crystal  symmetry  functional  result  experiment
α-SnSe  Pnma, No. 62  GGA-PBEsol  energy of formation -0.44 eV/atom  formation enthalpy -94.1 kJ/mol, or -0.488 eV/atom (298 K)
rutile-type CoF2  -  PET-OMATPES (a learned potential that was trained on r²SCAN), at its own relaxed structure and not DFT's  volume 11.5 Å³/atom  volume 11.69 Å³/atom (diffraction)
corundum-type V2O3  -  B3LYP  bulk modulus 214 GPa  bulk modulus 165.79 GPa (α-Al2O3 type (trigonal), single crystal, 273 K, isothermal, Hill average, ultrasonic pulse)
cubic ScRh3  Pm-3m, No. 221  optB86b-vdW  lattice constant a 3.896 Å  a = 3.898 Å (ordered Cu3Au type)